DFT results

MgMnSe3V (P3m1, trigonal) by r2SCAN+rVV10 -> maximum magnetic moment on an individual atom 4.37 μ_B, magnetization 0.00 T, lowest energy among non-FM spin configurations, referenced to FM -49 meV per magnetic atom
hexagonal Li2O2 (P63/mmc, hexagonal) by r2SCAN+rVV10 -> V/N 7.9 Å³ per atom; vs observed: volume = 8.37 Å³/atom (diffraction)
γ-N5P3 by DFT (PBE) -> V/N 9.7 Å³ per atom; vs observed: volume = 9.25 Å³/atom (diffraction)
AgF6HgRb2 (I4/m, tetragonal) by r2SCAN meta-GGA -> heat of formation -2.11 eV per atom
FeO3Rb3 (C2/m, monoclinic) by a test of r2SCAN's magnetic order (no splitting calculated) -> HSE06-calculated average altermagnetic (AM) splitting of opposite-spin bands 0.000 eV
BaC2NiO6 (R-3c, rhombohedral) by r2SCAN meta-GGA -> modulus of elasticity in shear 29 GPa, E-modulus 78 GPa
CsS3Ta (P63mc, hexagonal) by DFT (PBE) -> ρ 4.55 g cm⁻³, formation energy with respect to competing phases -19 meV per atom, E_coh per atom 4.77 eV per atom
F6LuMgRb (F-43m, cubic) by r2SCAN+rVV10 -> heat of formation -3.90 eV per atom
Cl2Sn (Amm2, orthorhombic) by optB86b-vdW -> V/N 25.5 Å³ per atom; vs observed: Cl2Sn (Pnma): volume = 26.49 Å³/atom (diffraction)
BCoRe (Pnma, orthorhombic) by r2SCAN meta-GGA -> V/N 9.8 Å³ per atom; vs observed: volume = 9.94 Å³/atom (diffraction)
Cm3O3(BO3) (C2/m, monoclinic) by r2SCAN+rVV10 -> maximum magnetic moment on an individual atom 6.35 μ_B, magnetization 0.00 T, lowest energy among non-FM spin configurations, referenced to FM -26 meV per magnetic atom
FeGeTa (P4/nmm, tetragonal) by r2SCAN meta-GGA -> bulk modulus B0 192 GPa
CsF5Rb4 (C2/m, monoclinic), compare: mixture by RPBE -> V0 (RPBE) 29.75 Å³ per atom, energy of formation E_f at the RPBE level -2.536 eV per atom
La3Li3Sb4 (I-43d, cubic) by r2SCAN with spin-orbit coupling -> spin-orbit split-off energy ΔSO (r2SCAN) 0.481 eV, spin splitting at the top of the valence band with the r2SCAN meta-GGA 0.000 meV, CB-edge spin splitting Δc from r2SCAN 0.000 meV, valley splitting at the valence band maximum (r2SCAN) 0.000 meV
MgNiO4Pt (Imma, orthorhombic) by r2SCAN+U -> V/N 11.0 Å³ per atom
TaO2Cl (P21/m) by r2SCAN+rVV10 -> heat of formation -2.67 eV per atom
Li2Mn3O8Si2 (P1, triclinic) by DFT (PBE) -> total magnetic moment per atom 0.33 Bohr magnetons per atom
La3Os2N6 (I4/mmm) by r2SCAN meta-GGA -> total magnetic moment per atom 0.00 Bohr magnetons per atom
H6Li3Mn (P21/c, monoclinic) by r2SCAN meta-GGA -> ρ 1.76 g cm⁻³, E_coh per atom 2.46 eV per atom
Ba2CsF9Li2Mg (P63/mmc, hexagonal) by r2SCAN meta-GGA -> heat of formation -3.67 eV per atom
CHf3Pt3Ti2 (P4/mmm, tetragonal) by r2SCAN meta-GGA -> V/N 16.4 Å³ per atom
GeNb2Te4 (P21/c, monoclinic) by r2SCAN meta-GGA -> ρ 6.52 g cm⁻³, formation energy with respect to competing phases -26 meV per atom, E_coh per atom 4.23 eV per atom
Na2MgBeN2 (Cmc21) by DFT (PBE) -> heat of formation -0.34 eV per atom
DyPtAuIn (P42/mmc) by DFT (PBE) -> V/N 20.6 Å³ per atom
BeCu2O3 (I-4m2, tetragonal) by HSE06 hybrid DFT -> V/N 9.4 Å³ per atom
GePtRh (Pnma, orthorhombic) by r2SCAN meta-GGA -> heat of formation -0.43 eV per atom
Sc2CAs (P63/mmc) by r2SCAN meta-GGA -> heat of formation -0.98 eV per atom
BF5Mn (Cmc21, orthorhombic) by r2SCAN+U -> ρ 2.57 g cm⁻³
Cs4S5Sb2 (C2, monoclinic) by r2SCAN meta-GGA -> heat of formation -1.06 eV per atom
K6Po2Te (I4/mmm) by r2SCAN+rVV10 -> heat of formation -1.11 eV per atom
AlB2O6Sc (R-3, rhombohedral) by DFT (PBE) -> total magnetic moment per atom 0.00 Bohr magnetons per atom
Cl3H3NP (P21/m, monoclinic) by r2SCAN+rVV10 -> total magnetic moment per atom 0.00 Bohr magnetons per atom